First-principles data

(100)-oriented orthorhombic Hg₂BeTe₃ surface (space group Cmc2₁, no. 36), 6.5 Å film / DFT (LDA) / E_vac − E_VBM 5.5 eV
tetragonal GaPd₂Mn (space group P4/mmm, no. 123) / hybrid DFT (HSE06) / DOS near EF (about ±0.4 eV) 0.301 states/eV per atom / spin polarization near the Fermi level -12.25 % / largest atomic spin magnetic moment 4.394 Bohr magnetons
B3P2As (space group Pmm2), neutral B vacancy (site 3 of 4), 24-atom cell, from the pure elements / DFT (r2SCAN) / formation enthalpy 3.2 eV
InGa7Se6S2 (space group P3m1) / DD-RSH-CAM / calculated largest Eg near the Fermi energy 2.099 eV / calculated HOMO-LUMO energy gap ΔEHL 2.099 eV
(0001)-oriented rhombohedral Pd surface (space group R3̄m, no. 166), 4.5 Å film / hybrid DFT (HSE06) / work function Φ 5.2 eV; vs measured: Pd (Fm-3m): work function 5.12 eV (given as minus the chemical potential of the bulk metal)
hexagonal PdMg₃ (space group P6₃cm, no. 185), Mg_Pd⁰ center, 24-atom cell, Pd-rich / MACE-MPA-0 (machine-learned potential) / formation enthalpy 3.0 eV
trigonal SnPdAuAg (space group P3m1, no. 156) / hybrid DFT (HSE06) (remark: doubtful: it includes the strain energy of another functional's geometry) / formation enthalpy -0.1 eV per atom
rhombohedral ordered Mg₀.₅Zn₀.₅S₀.₅Se₀.₅ (space group R3m, no. 160) / DFT-PBEsol / formation enthalpy -1.0 eV per atom
(0001)-oriented trigonal SnGa₂Co₂ surface (space group P3̄m1, no. 164), 4.9 Å film / DFT (r2SCAN) / work function Φ 4.9 eV
(001)-oriented tetragonal Cu₃Ag₂ surface (space group I4/mmm, no. 139), 8.7 Å film / MS0 (remark: doubtful: it includes the strain energy of another functional's geometry) / specific surface energy 1.0 J m⁻²
(101)-oriented tetragonal AlNiHf₄ surface (space group P4/mcc, no. 124), 6.1 Å film / r2SCAN+rVV10 (remark: doubtful: it includes the strain energy of another functional's geometry) / specific surface energy 2.2 J m⁻²
(110)-oriented tetragonal AgPdSc₂ surface (space group P4/mmm, no. 123), 7.0 Å film / vdW-DF3-opt2 (remark: doubtful: it includes the strain energy of another functional's geometry) / specific surface energy 1.3 J m⁻²
triclinic Ti₂PbSrO₆ (space group P1̄, no. 2), Liᵢ⁰ center, 40-atom cell / r2SCAN+rVV10 (remark: doubtful) / total spin magnetic moment of the cell 0.000 Bohr magnetons / largest atomic spin magnetic moment 0.000 Bohr magnetons
FePt4Zn (space group P4/mmm) / DFT (r2SCAN) (remark: doubtful: it includes the strain energy of another functional's geometry) / formation enthalpy -0.4 eV per atom
InHf2Zr3N4 (space group C2/m) / DFT (r2SCAN) (remark: doubtful) / cell parameter a 13.89 Å / Hf–neighbour distance averaged over the 3 closest atoms 2.214 Å
tetragonal Co₂RbSe₂ (space group I4/mmm, no. 139), Te_Se center, 1 in 10 / HSE12 (remark: doubtful: the cells may be in different spin or electronic states, so their differences needn't come from the stated change) / total spin magnetic moment of the cell 25 Bohr magnetons / largest atomic spin magnetic moment 2.428 Bohr magnetons
trigonal ordered Hg₀.₂₅Zn₀.₇₅Se₀.₇₅Te₀.₂₅ (space group P3m1, no. 156), V_Se⁰ center (site 3 of 3), 32-atom cell, from the pure elements / MACE-MPA-0 (machine-learned potential) / formation enthalpy 3.8 eV
cubic NbTiF₆ (space group Fm3̄m, no. 225) / DFT-PBEsol / calculated HOMO-LUMO energy gap ΔEHL 0.000 eV
orthorhombic Co₂ZrY₂ (space group Immm, no. 71) / DFT-PBEsol / θD^el 289.3 K
monoclinic Bi₂Ba₄S (space group C2/m, no. 12) / HISS+SOC / calculated band gap 0.6 eV
tetragonal In₂PdHf (space group P4/mmm, no. 123), In_Pd⁰ center, 32-atom cell, from the pure elements / WC (remark: doubtful: it includes the strain energy of another functional's geometry) / formation enthalpy 2.0 eV
(110)-oriented tetragonal AgZrHfMg surface (space group P4mm, no. 99), 6.7 Å film / DFT-PBEsol / DOS near EF (about ±0.2 eV) 1.095 states/eV per atom
triclinic BiBaSe₃ (space group P1̄, no. 2), Se_Bi⁰ center, 30-atom cell / hybrid DFT (HSE06) / calculated largest Eg near the Fermi energy 1.050 eV / calculated HOMO-LUMO energy gap ΔEHL 0.000 eV; vs measured: undoped BiBaSe3 (orthorhombic BiBaSe3 type, P212121): band gap 0.9 eV (powder, 300 K, diffuse reflectance)
hexagonal SnNi₇ (space group P6̄m2, no. 187), V_Ni⁰ center (site 3 of 3), 24-atom cell, Ni-rich / DFT (r2SCAN) / formation enthalpy 1.0 eV
Cd2HgTe3 (space group Cm), Bi substituting for Hg (site 1 of 2), 1 in 6 / DFT (r2SCAN) / calculated largest Eg near the Fermi energy 0.812 eV / calculated HOMO-LUMO energy gap ΔEHL 0.000 eV
monoclinic ZrO₂, Na_Zr center, 1 in 8 / DFT (r2SCAN) / total spin magnetic moment of the cell 3 Bohr magnetons / largest atomic spin magnetic moment 0.801 Bohr magnetons
hexagonal Ir₃Ca₅O₁₂ (space group P6̄2m, no. 189), C_O center (4-fold site), 1 in 24 / DFT-PBEsol / energy of substitution 4.2 eV
hexagonal Nb₂CN (space group P6₃/mmc, no. 194) / DFT (r2SCAN) / DOS near EF (about ±0.2 eV) 0.355 states/eV per atom
(100)-oriented tetragonal Al₂CaSe₄ surface (space group I422, no. 97), 3.7 Å film / HISS / CBM depth below vacuum 2.8 eV
tetragonal Pt₃Mo (space group P4/mmm, no. 123), Pt_Mo⁰ center, 36-atom cell, Mo-rich / DFT (LDA) (remark: doubtful: it includes the strain energy of another functional's geometry) / formation enthalpy 1.1 eV
rhombohedral KClF₂ (space group R3̄m, no. 166) / HSEsol / calculated band gap 5.2 eV
cubic InZnPt (space group F4̄3m, no. 216) / DFT-PBEsol / calculated band gap 0.0 eV